Computed values

PBE+D3(BJ) gives Re1 S2 Ta1 Te2 in P3m1 a DOS near E_F (about ±0.2 eV) of 0.877 states/eV per atom. EAM (force field) predicts that Ti2W5 in Fmmm (+0.75% uniaxial strain along [001]) has an average volume per atom of 16.4 Å³/atom. LDA gives Hf1 O6 Zr2 in Immm an average volume per atom of 10.5 Å³/atom. PW91 gives C3 Ti5 W1 in Cm (+3.38% shear strain between [010] and [100]) a calculated band gap E_g of 0.00 eV. MACE-MPA-0 (machine-learned potential) gives GeSiO4 in P21 a heat of formation of -2.37 eV per atom. PBE+D3(BJ) predicts that Nb1 S4 V1 in P6̄m2 has a magnetic moment of 0.16 Bohr magnetons per atom. PBEsol gives HfTiNb2O8 in C222 (remark: doubtful) a DOS near E_F (about ±0.4 eV) of 0.472 states/eV per atom and a spin polarization around the Fermi energy of 45.49 %. PBEsol predicts that Ge1 Si4 Sn1 in Cm (+2.4% uniaxial strain along [100], other dimensions held) has a DOS near E_F (about ±0.4 eV) of 0.052 states/eV per atom. SevenNet-l3i5 (machine-learned potential) predicts that HfTiC2 in Pmmn has a Hill shear modulus of 173.3 GPa and a VRH-averaged elastic modulus E of 419.3 GPa. CHGNet 0.3.0+D3(BJ) (machine-learned potential) predicts that zincblende aluminum nitride (+2% uniaxial strain along [001]) has an E_strain of 1.423 meV/atom and a uniaxial stress σ (positive in tension) of 1.960 GPa. LDA gives Cu1 La4 Li1 O8 in Cmmm (+2.4% uniaxial strain along [100]) a lattice constant a of 5.301 Å, a b lattice parameter of 12.92 Å, a lattice parameter c of 5.129 Å, a D_calc of 7.128 g/cc, a mean NN distance of 2.102 Å and a shortest center-to-vertex distance in the Cu coordination polyhedron of 1.802 Å. Measurements on Cu1 La4 Li1 O8 (Cmmm) find a = 5.251, b = 13.154, c = 5.252 Å (diffraction, on the paper's own axes). PBEsol gives F3 Hg1 Ni1 in Pm3̄m (remark: doubtful) a bulk modulus B of 91 GPa.